Crystal	Space group	Case	Theory	Calculated smallest valence-to-conduction band separation at the same k-point [eV]	lab value
SnNb2O6	C2/c	-	DFT-HSE06	2.78	-
Ba3GeS5	Pnma	using the r2SCAN-rVV10 relaxed structure	DD-RSH-CAM with spin-orbit coupling	3.98	band gap = 3.0 eV (orthorhombic, single crystal)
InSb2S4Cl	C2/m	-	B3LYP	2.64	band gap = 1.8 eV (UV-vis diffuse reflectance)
marcasite-type FeSe2	Pnnm	-	revPBE+D3	0.97	-
argyrodite-type Ag7AsS6	-	-	DFT-HSE06	1.57	-
rock-salt SrS	Fm-3m	-	PBE0	4.69	smallest direct gap = 4.83 eV (NaCl structure, 2 K, at X)
antifluorite K2S	-	-	r2SCAN0	4.37	-
BaLa2ZnO5	I4/mcm	-	B3LYP	5.36	-
rutile SnO2	-	-	rev-vdW-DF2	0.81	band gap = 3.5 eV (rutile)
EuZn2P2	P-3m1	-	HSE06+D3	1.16	-
BaLa2In2Se7	Pbam	on the r2SCAN+rVV10 structure	r2SCAN0	2.44	-
W2BiEuO9	Pnma	using the r²SCAN-relaxed structure	B3LYP	2.89	-